crystal & space group & system & method & result & observed \\
\hline
(100) bct In surface & - & 11.5 Å slab & DFT-r2SCAN & WF 4.0 eV & In (tetragonal, I4/mmm): work function = 4.12 eV \\
WTiO4 & Pnc2 & neutral W vacancy, 24-atom cell, from the pure elements & DFT-PBEsol & E$_{form}$ 0.1 eV & - \\
rhombohedral ZnMgO$_2$ & R3m, No. 160 & - & PBE0@PBE & calculated width of the largest electronic gap close to E$_F$ 4.100 eV; calculated gap between the highest occupied and lowest unoccupied levels 4.100 eV & ZnMgO2 (alloy, P63mc): band gap = 4.5 eV (film) \\
orthorhombic Ga$_4$Ba$_7$As$_9$ & Pmmn, No. 59 & neutral interstitial Ba, supercell of 40 atoms & AM05 & density of states N(E) averaged over approximately E$_F$ ± 0.4 eV 0.141 states/eV per atom & - \\